First-principles data

1. wolframite-type nickel(II) molybdate: HSE06 hybrid DFT calculated band-gap energy 3.46 eV; vs expt.: band gap = 1.7 eV (polycrystal, 295 K, optical reflectance edge)
2. Mg3ZnTe4 (P-43m): HSE06 hybrid DFT calculated band-gap energy 2.78 eV
3. Pd₅Ag₂Sn (I4/mmm, tetragonal): r2SCAN meta-GGA calculated band-gap energy 0.00 eV
4. Sr₂CaTi₃O₉ (P4/mmm, tetragonal): HSE06 hybrid DFT calculated band-gap energy 3.37 eV
5. (NO₂)₈Sb₇(AsF₆)F₄₂ (Immm, orthorhombic): HSE06 hybrid DFT calculated band-gap energy 5.61 eV
6. TeSeO₄ (Ima2, orthorhombic): r2SCANh calculated band-gap energy 4.17 eV
7. melilite-type Ca₂MgGe₂O₇: DD-r2SCANH with spin-orbit coupling calculated band-gap energy 7.26 eV
8. Ag₂HgSnSe₃S (P1, triclinic): r2SCAN+rVV10 calculated band-gap energy 0.42 eV